Computed values

RaSe2 (C2/c)
functional: DFT (r2SCAN)
volume: 36 Å³/atom

MoTa₅ (P2/m)
functional: DFT-PBEsol
volume: 17 Å³/atom

Pb₃Rh₅ (Cmmm)
functional: PET-OMat-S (machine-learned potential)
volume: 18 Å³/atom

InYSSe (R3m)
functional: DFT (r2SCAN)
volume: 28 Å³/atom

PdY₂N₂ (I4/mmm)
functional: MACE-MPA-0 (machine-learned potential)
volume: 15 Å³/atom

V₃Ba₂O₉ (P2₁)
functional: hybrid DFT (HSE06)
volume: 15 Å³/atom
measured: volume 14.70 Å³/atom (diffraction)

MgCs₂H₄ (I4/mmm)
functional: rev-vdW-DF2
volume: 20 Å³/atom
measured: MgCs2H4 (Pnma): volume 23.59 Å³/atom (diffraction)

wolframite TaInO₄ (P2/c), -1% [010] uniaxial strain
functional: r2SCAN+SOC
volume: 12 Å³/atom
measured: unstrained TaInO4 (P2/c): volume 11.98 Å³/atom (diffraction)